First-principles data

## LaCuO$_{3}$ (lanthanum copper oxide) (No. 167)
WC results
density of states within about 0.2 eV of the Fermi level: 0.280 states/eV per atom

## AgZn$_{2}$ intermetallic (No. 164)
AM05 results
volume: 14.7 Å³/atom

## LuPd$_{2}$Ag intermetallic (No. 123), on the lattice of ScPd2Ag
DFT-r2SCAN results
remark: without LO-TO splitting
top optical phonon: 200 cm-1

## FeZn$_{2}$Cu intermetallic (No. 123)
DFT-HSE06 results
energy of formation: -0.06 eV/atom

## TaPtAl intermetallic (No. 216)
DFT-PBEsol results
energy of formation: -0.65 eV/atom

## 2H-GaS, -0.75% uniaxial strain along [0001]
r2SCAN+D3(BJ) results
lattice constant a: 3.579 Å
lattice constant c: 15.37 Å
density: 3.965 g/cm³
mean distance to the nearest neighbour: 2.326 Å
shortest distance from Ga to its first shell of neighbours: 2.326 Å
longest distance from Ga to its first shell of neighbours: 2.432 Å
experimental value: unstrained GaS (P63/mmc): a = 3.585, c = 15.5 Å (diffraction); unstrained GaS (hexagonal (lamellar), P63/mmc): density 3.86 g/cm³

## HfTa$_{4}$ intermetallic (No. 12)
DFT-r2SCAN results
bulk modulus: 174 GPa

## BaPdO$_{3}$ (barium palladium oxide) (No. 186), +2.4% uniaxial strain along [11-20], other dimensions held
B3PW91 results
theoretical smallest direct gap: 3.775 eV

## Mn$_{2}$As$_{5}$P$_{3}$ (No. 1)
MS0 results
hole mass (harmonic mean over directions): 1.520 m_e

## HfTi$_{2}$AlC$_{4}$ (hafnium titanium aluminum carbide) (No. 47)
r2SCAN-L results
remark: doubtful: it includes the strain energy of another functional's geometry
energy of formation: -0.58 eV/atom

## HfTeH2 (R3m)
DFT-r2SCAN results
elastic constant C13: 36.16 GPa
elastic constant C33: 200.9 GPa
elastic constant C44: 47.76 GPa
Poisson's ratio (Hill average): 0.229
longitudinal speed of sound in a polycrystal: 4.427 km/s
transverse speed of sound in a polycrystal: 2.625 km/s

## 15R-SiC (No. 160), +1.6% uniaxial strain along [11-20]
DFT-HSE06 results
mean transverse strain: -0.235 %

## Na$_{2}$Be$_{2}$PAs (No. 187)
rSCAN results
volume: 17.9 Å³/atom

## WPtAl intermetallic (No. 129)
EAM (force field) results
shear modulus (Hill average): 37.46 GPa
Young's modulus (Hill average): 102.8 GPa
elastic constant C11: 191.8 GPa
elastic constant C12: 84.49 GPa
elastic constant C13: 124.5 GPa
elastic constant C33: 162.8 GPa

## SrAl$_{3}$Si (strontium aluminum silicide) (No. 107)
DFT-HSE06 results
lowest optical phonon at the zone centre (negative if imaginary): 117.8 cm⁻¹

## Y$_{6}$Al$_{2}$C (yttrium aluminum carbide) (No. 225)
HSEsol results
remark: doubtful: the average over energy may be far from the value at the Fermi level itself, and can even change the other way
density of states within about 0.2 eV of the Fermi level: 0.574 states/eV per atom